First-principles data

GeSi3 (space group C2/m) by MACE-MPA-0 (machine-learned potential) -> volume 21 Å³/atom
NaCrSe2 (space group R-3m) by DFT-LDA -> largest spin moment on one atom 2.878 μB [measured: ordered moment 2.3 μB (for Cr, neutron diffraction)]
Zr2TiN3 (space group P2/m) by PET-OMAD-S (machine-learned potential) -> bulk modulus 245 GPa
beta-indium(II) selenide, ultrathin sheet, 3 layers by revPBE+D3 -> ionization potential 5.4 eV
Pd2PtCo3O6 (space group C2/m), (100) surface, 4.9 Å film by GGA-PBE (remark: doubtful: it includes the strain energy of another functional's geometry) -> surface energy 1.6 J/m2
In2PO5 (space group P-1) by r2SCAN+rVV10 (remark: doubtful: it includes the strain energy of another functional's geometry) -> formation energy -2.2 eV/atom
(11-20)-oriented TaNbC2 surface (space group P-6m2), 4.5 Å film by GGA-PBEsol -> density of states within about 0.2 eV of the Fermi level 0.634 states/eV per atom
(001)-oriented cubic scandium(III) nitride surface, 11.2 Å film by GGA-PBEsol -> work function 3.6 eV
B1 thorium monoantimonide by MACE-MPA-0 (machine-learned potential) -> volume 32 Å³/atom [measured: volume 31.52 Å³/atom (diffraction)]
InGaN2 (space group R3m) by GGA-PBE -> volume 14 Å³/atom
In2O3 (space group C2/m) by r2SCAN meta-GGA -> formation energy -1.8 eV/atom [measured: In2O3 (Ia-3): formation enthalpy -925.8 kJ/mol (298 K, Kubaschewski thermochemical tables)]
NaSnP (space group Cmc2_1), substitutional S impurity at the P site, under +1% of biaxial strain in the (10-10) plane (on the ordered crystal's own axes), 1 in 8 by MACE-MPA-0 (machine-learned potential) -> substitution energy -0.8 eV